Formula; Space group; Case; Functional; Result; expt.
W; Im-3m; -0.5% uniaxial strain along [111]; optB86b-vdW; "density of electronic states g(E) within roughly 0.2 eV on either side of the Fermi level 0.460 states/eV per atom; Fermi velocity averaged over the Fermi surface 8.206 10⁵ m/s; ħω_p (directional average) 7.744 eV; ω_p (basal plane) 7.719 eV; ω_p ∥ c 7.794 eV; ⟨ρλ⟩ (orientational average) 8.132 10⁻¹⁶ Ω m²"; "W (Im-3m): product of resistivity and mean free path 10.1 10⁻¹⁶ Ω m² (film, by Fuchs' model, Fuchs-Sondheimer fit of resistivity against thickness); unstrained W (Im-3m): plasma energy 6.41 eV (Drude fit by eye to infrared optical constants), plasma energy 7 eV (infrared surface-wave interferometry)"
HfPtNiZn; F-43m; (111) plane strained biaxially by +1%; DFT-PBEsol; "density of electronic states g(E) within roughly 0.2 eV on either side of the Fermi level 0.563 states/eV per atom; Fermi velocity averaged over the Fermi surface 5.121 10⁵ m/s; strain energy 2.443 meV/atom; average of the two in-plane principal stresses (tension taken as positive) 2.610 GPa"; -